First-principles data

MS-B86bl run on B2 CoAl [Pm-3m] finished: density of states within about 0.4 eV of the Fermi level = 0.450 states/eV per atom
DFT-r2SCAN run on Zr5In3 [Cmmm], on the lattice of Ti5In3 finished: mean distance to the nearest neighbour = 2.929 Å, mean distance from the Zr site to its 12 nearest neighbours = 2.972 Å
DFT-PBEsol run on ScPtGa [#189] finished: elastic constant C33 = 138.1 GPa, elastic constant C44 = 63.57 GPa, Poisson's ratio (Hill average) = 0.339, longitudinal speed of sound in a polycrystal = 4.469 km/s, transverse speed of sound in a polycrystal = 2.204 km/s, elastic Debye temperature = 287.1 K
DFT-r2SCAN run on HfZrPt2Ga4 [Amm2], at 4 GPa finished: lowest optical phonon at the zone centre (negative if imaginary) = 80.72 cm⁻¹
AM05 run on Mg2LaYSc2Pt4 [C222] finished: density of states within about 0.4 eV of the Fermi level = 0.717 states/eV per atom
PET-MAD-S 1.6 (machine-learned potential) run on γ-WO3, +3% axial strain in the [010] direction finished: volume = 14.0 Å³/atom; vs measured: unstrained WO3 (P21/c): volume = 13.24 Å³/atom (diffraction)
BEEF-vdW run on ScHfP2 [#123] finished: elastic Debye temperature = 435.1 K
DFT-r2SCAN run on KCs2P [#225] finished: energy of formation = -0.19 eV/atom
PET-MAD-S 1.6 (machine-learned potential) run on Sc2Sb [P4/nmm] finished: volume = 23.3 Å³/atom; vs measured: volume = 23.09 Å³/atom (293 K, diffraction)
DFT-r2SCAN run on Rb2HfCl6 [#164], in the Rb2TiCl6 lattice finished: mean distance to the nearest neighbour = 2.678 Å, mean distance from the Hf site to its 6 nearest neighbours = 2.446 Å
DFT-PBEsol run on GeO2 [#33] (remark: without LO-TO splitting) finished: top optical phonon = 910 cm-1; vs measured: GeO2 (rutile, P42/mnm): highest zone-centre phonon = 870 cm⁻¹ (single crystal, B2g, Raman)
DFT-PBEsol run on B5N3PAs [#44], sheared by +0.75% between the [001] and [100] axes (remark: without LO-TO splitting) finished: top optical phonon = 1022 cm-1